DFT results

HSE06 predicts that neutral V_Zn (site 7 of 8) in ordered ZnS₀.₃₇₅Te₀.₆₂₅ (space group Pm) (32-atom cell, from the pure elements) (remark: doubtful: it includes the strain energy of another functional's geometry) has a formation energy of 3.13 eV.
vdW-DF3-opt2 gives a (010)-oriented Sc₅AlN₆ surface (space group Cmmm) (6.6 Å film) an electron affinity of 2.98 eV.
r2SCAN predicts that Fe substituting for Mn in hexagonal MnCoGe (space group P63/mmc) (16.7% Fe) has a lattice constant a of 4.073 Å, a lattice constant c of 5.248 Å, a mean distance from the doped site to its 14 nearest neighbours of 2.673 Å and a change in volume per atom of -1.176 %.
HSE06 gives Mo substituting for Bi (site 2 of 2) in BiTaO4 (space group P-1) (1 in 4) (remark: doubtful) a theoretical widest gap near the Fermi level of 2.218 eV. Experiment gives undoped BiTaO4 (P-1) a band gap of 3.06 eV (powder, UV-vis diffuse reflectance).